First-principles data

Within HSE, Sr$_{3}$Y$_{2}$MoO$_{9}$ in P$\bar{3}$m1 is found to have a theoretical E$_{gap}$ of 3.18 eV.
Within r2SCAN+SOC, YCo$_{2}$Mg$_{3}$ in P6/mmm is found to have a theoretical E$_{gap}$ of 0.00 eV.
Within HSE12, Cs$_{2}$KSnOF$_{5}$ in I4mm (uniaxial [110] strain of -1.6%) is found to have a theoretical E$_{gap}$ of 5.24 eV.
Within HSE, LiGe2P3 in Imm2 is found to have a theoretical E$_{gap}$ of 0.87 eV.
Zr$_{4}$CN in Cmmm was studied in WC, where its theoretical E$_{gap}$ equals 0.00 eV.
PbGe$_{3}$Te$_{4}$ in Pm was studied in HSE (remark: doubtful: the cells may differ in a second way, such as a distortion that only some of them made, so their differences needn't come from the stated change), where its theoretical E$_{gap}$ equals 0.80 eV.
Cd$_{4}$SSe$_{2}$Te in I$\bar{4}$2m was studied in GGA-PBEsol, where its theoretical E$_{gap}$ equals 0.56 eV.
Pb$_{4}$GaTaO$_{8}$ in Cmmm (at 4 GPa) was studied in HSE, where its theoretical E$_{gap}$ equals 2.61 eV.
TaRuCoGa in F$\bar{4}$3m ((111)-plane biaxial strain: -1%) was studied in LDA (VWN), where its theoretical E$_{gap}$ equals 0.00 eV.
IF$_{5}$ in Cmc2$_{1}$ (at 4 GPa) was studied in evGW0@PBEsol, where its theoretical E$_{gap}$ equals 8.18 eV.
Within GGA-PBEsol, Ag$_{2}$POF$_{5}$ in Imm2 is found to have a theoretical E$_{gap}$ of 1.89 eV.
In the lab, unstrained AgGaS2 (chalcopyrite, I-42d) shows a band gap of 2.64 eV. Within GGA-PBEsol, AgGaS$_{2}$ in P3m1 (same cell size and shape as AgAlS$_{2}$) is found to have a theoretical E$_{gap}$ of 0.70 eV.
Experiment gives TaRh (phase not stated) a band gap of 0 eV (a metal, no gap). TaRh in Pmma was studied in HSEsol, where its theoretical E$_{gap}$ equals 0.00 eV.
Within HSE06+D3(BJ), C$_{7}$H$_{10}$O$_{5}$ in P2$_{1}$ is found to have a theoretical E$_{gap}$ of 6.31 eV.
Within TPSSh, Hg$_{2}$MgZnSe$_{4}$ in Fmm2 is found to have a theoretical E$_{gap}$ of 1.07 eV.
BiVO3 in R3c was studied in WC, where its theoretical E$_{gap}$ equals 0.00 eV.
When InP (P63mc) is measured, the band gap is 1.42 eV (nanostructure, 300 K, photoluminescence). WZ InP ((10$\bar{1}$0)-plane biaxial strain: -0.8%) was studied in RS-DDH, where its theoretical E$_{gap}$ equals 1.27 eV.
Experiment gives AgAlS2 (chalcopyrite, I-42d) a band gap of 3.13 eV. Within optB88-vdW, AgAlS$_{2}$ in Pna2$_{1}$ is found to have a theoretical E$_{gap}$ of 2.31 eV.
C$_{6}$H$_{10}$INO$_{2}$ in P$\bar{1}$ (at 8 GPa) was studied in r2SCAN+rVV10, where its theoretical E$_{gap}$ equals 4.02 eV.
PbCd$_{2}$S$_{3}$ in C2/c was studied in r2SCAN50, where its theoretical E$_{gap}$ equals 3.25 eV.
In experiments on unstrained MnPd (P4/mmm), the band gap is 0 eV (metallic, no gap). Within HSE, CsCl-type MnPd ((001)-plane biaxial strain: +1.2%) (remark: not the ground state) is found to have a theoretical E$_{gap}$ of 0.00 eV.
RbCuAlF$_{6}$ in P312 was studied in HSEsol, where its theoretical E$_{gap}$ equals 0.00 eV.
Au$_{2}$InSeS$_{2}$ in Cc was studied in mBEEF, where its theoretical E$_{gap}$ equals 0.00 eV.
CaYSeS in R3m was studied in DFT-LDA, where its theoretical E$_{gap}$ equals 0.00 eV.
NiCuF$_{6}$ in R$\bar{3}$ was studied in DFT-LDA, where its theoretical E$_{gap}$ equals 0.00 eV.
Li$_{2}$HgSiS$_{2}$Se$_{2}$ in Fmm2 was studied in HSE, where its theoretical E$_{gap}$ equals 2.30 eV.
HfVAl$_{2}$N$_{2}$ in Amm2 was studied in optB86b-vdW, where its theoretical E$_{gap}$ equals 0.00 eV.
TiFe6Ge4Si2 in P6/mmm (-1.5% uniaxial strain along [1-100]) was studied in GGA-PBEsol (remark: doubtful), where its theoretical E$_{gap}$ equals 0.00 eV.
FePt4Ni4 in I4/mmm was studied in PBEsol+DMFT, where its theoretical E$_{gap}$ equals 0.00 eV.
Within r²SCAN, Ba$_{2}$BiVN$_{4}$ in P4mm (at 16 GPa) is found to have a theoretical E$_{gap}$ of 0.00 eV.
CaIn2SiO6 in Cc (at 4 GPa) was studied in HSE, where its theoretical E$_{gap}$ equals 3.85 eV.
Fr$_{4}$AuBr$_{3}$ in Cmmm was studied in HSE, where its theoretical E$_{gap}$ equals 3.63 eV.